DFT results

* Si4C3Ge (P-4m2, #115): GGA-PBEsol bulk modulus 167 GPa
* Cu5NiSn2 (Pmm2, #25): PET-OMat-S (machine-learned potential) bulk modulus 115 GPa
* GaBN2 (P3m1): GGA-PBEsol bulk modulus 245 GPa
* Cd2Hg2ZnSe5 (Imm2, #44): LDA bulk modulus 63 GPa
* Ca4Bi2O (I4/mmm, #139): GGA-PBEsol bulk modulus 49 GPa
* WMo3S8 (Cmcm, #63): PET-OMat-S+D3(BJ) (machine-learned potential) bulk modulus 61 GPa
* SrPbSn2O6 (Pmm2, #25): MACE-MPA-0 (machine-learned potential) bulk modulus 119 GPa
* tungsten trisulfide (WS3) (Pm-3m, #221): GGA-PBEsol bulk modulus 105 GPa
* Sn6C5Ge (P3m1, #156): SevenNet-0 (machine-learned potential) bulk modulus 116 GPa
* InAlN2 (P4/mmm, #123): PET-MAD-S 1.6 (machine-learned potential) bulk modulus 223 GPa
* FeNi5O6 (C2/m, #12): SevenNet-0 (machine-learned potential) (remark: not the ground state) bulk modulus 131 GPa
* 1T-zirconium diselenide: rev-vdW-DF2 bulk modulus 33 GPa
* CaY2SnS6 (P-6m2): PET-OMat-S (machine-learned potential) bulk modulus 56 GPa
* Pt (Fm-3m): GGA-PBEsol bulk modulus 285 GPa; vs experiment: bulk modulus = 277 GPa (isothermal)
* wurtzite HgSe (P63mc): PBE+D3(BJ) bulk modulus 48 GPa; vs experiment: HgSe (zincblende, F-43m): bulk modulus = 50 GPa
* Ba2Ag2CS (P-6m2, #187): PET-MAD-S 1.6 (machine-learned potential) bulk modulus 36 GPa
* Cs2CuAsF6 (P4/mmm, #123): GGA-PBEsol bulk modulus 38 GPa
* SnSi2Ge3 (P3m1, #156): GFN1-xTB (tight binding) bulk modulus 69 GPa
* CrFeB8 (C2/m): PET-OMat-S (machine-learned potential) bulk modulus 267 GPa
* Mn (Im-3m): GGA-PBE bulk modulus 280 GPa; vs experiment: Mn (cubic, I-43m): bulk modulus = 125 GPa (293 K, adiabatic)
* Sc3BTl (Pm-3m, #221): MACE-MPA-0 (machine-learned potential) bulk modulus 61 GPa
* BaSrPb2O6 (P4/mmm, #123): GGA-PBE bulk modulus 101 GPa
* Co6ZnGeC2 (P4/mmm, #123): LDA bulk modulus 272 GPa
* Na3NbSe4 (I-43m, #217): LDA bulk modulus 28 GPa
* Mg2Zn3O5 (Imm2, #44): rigid-ion Morse (force field) bulk modulus 139 GPa
* Ge5As3 (P4/mmm), P4/mmm order with 58% unlike pairs: GGA-PBE bulk modulus 71 GPa
* B1 scandium nitride: r²SCAN bulk modulus 214 GPa; vs experiment: bulk modulus = 221 GPa (powder, synchrotron XRD in a diamond anvil cell to 53.9 GPa)
* TiWCN (P3m1, #156): PET-MAD-S 1.6 (machine-learned potential) bulk modulus 285 GPa
* Al3Ga2P4As (R3m, #160): PET-MAD-S 1.6 (machine-learned potential) bulk modulus 77 GPa
* GaAlBi2 (P3m1): PET-OMat-S (machine-learned potential) bulk modulus 36 GPa
* PtInAl (F-43m, #216): PET-OMat-S (machine-learned potential) bulk modulus 108 GPa
* WSSe (P-3m1): GFN1-xTB (tight binding) bulk modulus 59 GPa